Calculated properties

C$_7$Sn (P-43m, cubic) by MACE-MPA-0 (machine-learned potential) → lowest ω$_{opt}$(Γ) (< 0 if imaginary) 235.8 cm^-1
O$_6$RbW$_2$ (Fm-3m, cubic), -1.5% (001) biaxial strain by PBEsol → volume per atom 12.7 A^3/atom
Cd$_4$Mn$_2$Se$_3$Te$_3$ (Pm, monoclinic), -3.6% (001) biaxial strain by RPBE → largest single-site spin moment (m$_{max}$) 4.214 Bohr magnetons
O$_7$Sc$_2$Si$_2$ (P2$_1$/m, monoclinic), same cell size and shape as Y$_2$Si$_2$O$_7$ by PBEsol (remark: without LO-TO splitting) → highest-frequency Γ mode without LO–TO splitting 965 cm^-1
AlAsInP (Pmm2, orthorhombic), uniaxial [100] strain of -2% by PBE → direction-averaged hole mass m$_h$ (harmonic mean) 0.190 m₀
Cu$_3$Ni (Cmmm, orthorhombic), 4.5 GPa by PBEsol → volume per atom 10.9 A^3/atom
α-quartz GeO$_2$ (P3$_2$21, trigonal), 4.5 GPa by PBEsol (remark: without LO-TO splitting) → highest-frequency Γ mode without LO–TO splitting 893 cm^-1; vs expt.: GeO2 (P3121) at ambient pressure: highest zone-centre phonon 960 cm⁻¹ (Raman)
Ni$_2$Si (I4/mmm, tetragonal) by PBEsol → volume per atom 12.1 A^3/atom; vs expt.: Ni2Si (P63/mmc): volume 10.22 Å³/atom (diffraction)
Br$_8$Cl$_2$Sr$_5$ (P4/n, tetragonal) by PET-OMAD-S (machine-learned potential) → bulk modulus K 29 GPa
CdGeN$_2$ (P3m1, trigonal) by rSCAN → DOS at the Fermi level 0.084 states/eV per atom
PbTe$_2$Zn (P3m1, trigonal) by LDA → ΔE$_f$ -0.22 eV per atom
MnBi2O4 (P4/ncc) by PBE+U → volume per atom 16.8 A^3/atom
CdHgSeTe (Pmm2, orthorhombic), -3% (010) biaxial strain by Stillinger-Weber (force field) → volume per atom 29.7 A^3/atom
N$_6$Nb$_5$Ta (Pmm2, orthorhombic) by PET-OMat-S (machine-learned potential) → volume per atom 11.1 A^3/atom
Mo$_3$N$_4$W (P6$_3$mc, hexagonal) by PBEsol → average DOS within approximately ±0.4 eV of the Fermi level 0.400 states/eV per atom, isotropic shear modulus μ (Hill approximation) 228.5 GPa, Young's modulus E in the Hill approximation 569.8 GPa, second-order elastic constant C$_{11}$ 576.5 GPa, second-order elastic constant C$_{12}$ 232.0 GPa, second-order elastic constant C$_{13}$ 250.6 GPa
MgO$_2$Zn (Pmn2$_1$, orthorhombic) by WC → calculated bandgap 1.74 eV; vs expt.: MgO2Zn (alloy, P63mc): band gap 4.5 eV (film)
monoclinic O$_2$Zr, 16 GPa by PBEsol → volume per atom 10.5 A^3/atom; vs expt.: O2Zr (P21/c) at ambient pressure: volume 11.72 Å³/atom (diffraction)
CHf$_2$S$_5$Zr$_4$ (P3m1, trigonal) by SevenNet-0 (machine-learned potential) (remark: doubtful: it relaxed to a cell whose proportions differ from the given one's by over 8%; without LO-TO splitting) → highest-frequency Γ mode without LO–TO splitting 479 cm^-1
Cd2C (Fm-3m) by LDA → average DOS within approximately ±0.2 eV of the Fermi level 0.116 states/eV per atom, isotropic shear modulus μ (Hill approximation) 42.50 GPa, Young's modulus E in the Hill approximation 113.2 GPa, second-order elastic constant C$_{11}$ 214.4 GPa, second-order elastic constant C$_{12}$ 60.84 GPa, second-order elastic constant C$_{44}$ 27.96 GPa
CuSbSr (P6$_3$/mmc, hexagonal) by r²SCAN → lattice parameter along the a axis 4.514 Å, lattice parameter c 8.896 Å, volumetric mass density 5.774 g/cm3, average nearest-neighbor distance 2.879 Å, shortest Sb–neighbor distance in the first coordination shell 2.606 Å, first-shell Sb bond distance (max.) 2.606 Å; vs expt.: a = 4.52, c = 8.81 Å (single crystal, single-crystal X-ray photographs)
InN$_2$Sc (P4/mmm, tetragonal) by PET-OMat-S (machine-learned potential) → volume per atom 12.3 A^3/atom
MoN$_3$Nb$_2$ (P-6m2, hexagonal), uniaxial [1-100] strain of -3% by PBE → calculated bandgap 0.00 eV
FeHgO$_2$ (Fddd, orthorhombic) by r²SCAN → largest single-site spin moment (m$_{max}$) 3.720 Bohr magnetons
AlAsInSb (P3m1, trigonal), uniaxial ε_[11-20] = +1%, ε$_⊥$ = 0 by PET-OMat-S+D3(BJ) (machine-learned potential) → lowest ω$_{opt}$(Γ) (< 0 if imaginary) 35.87 cm^-1